Computed values

PET-OMat-S+D3(BJ) (machine-learned potential) run on HfZrO₄ (P2₁), 4/4 superlattice finished: mean atomic volume = 11.3 A^3/atom
PET-MAD-S 1.6 (machine-learned potential) run on SrCaPt4Sb4 (P4/nmm), 2 + 2 superlattice finished: mean atomic volume = 23.0 A^3/atom
HSE06 run on PbSnSe₂ (R3m) finished: mean atomic volume = 29.6 A^3/atom
rev-vdW-DF2 run on Sn₂Zn₂TeSSe₂ (P3m1), 1/1 superlattice finished: mean atomic volume = 28.0 A^3/atom
PBEsol run on LaCePt₈ (P4/mmm), 1/1 superlattice finished: mean atomic volume = 18.3 A^3/atom
r²SCAN run on InBiV2O8 (I-4), 1 + 1 superlattice finished: mean atomic volume = 11.9 A^3/atom
PET-OMat-S (machine-learned potential) run on MnMoCo2Ni4 (P4/mmm), 2 + 2 superlattice finished: mean atomic volume = 11.5 A^3/atom
MACE-MPA-0 (machine-learned potential) run on VWNi₈ (Pmmn), 2/2 superlattice finished: mean atomic volume = 11.6 A^3/atom
PBEsol run on CsNaZn₂AsP (Pm), 2/2 superlattice finished: mean atomic volume = 24.5 A^3/atom
SevenNet-0 (machine-learned potential) run on Mg₂LaSmCu₄ (P6̄m2), 1/1 superlattice finished: mean atomic volume = 20.0 A^3/atom
PBEsol run on AlB2-type MgB₂ finished: mean atomic volume = 9.5 A^3/atom; vs observed: volume 9.68 Å³/atom (diffraction)
MACE-MPA-0 (machine-learned potential) run on AuAg (R3̄m) finished: mean atomic volume = 18.0 A^3/atom
PBEsol run on AgAuIn₂ (P2₁/c), 2/2 superlattice finished: mean atomic volume = 20.5 A^3/atom
r²SCAN run on SrSe₂Te (P4̄2₁m) finished: mean atomic volume = 28.0 A^3/atom
HSE03 run on Ti₃Sn (Pm3̄n) finished: mean atomic volume = 17.8 A^3/atom
PBEsol run on Cu₃Li (Pm3̄m) finished: mean atomic volume = 11.4 A^3/atom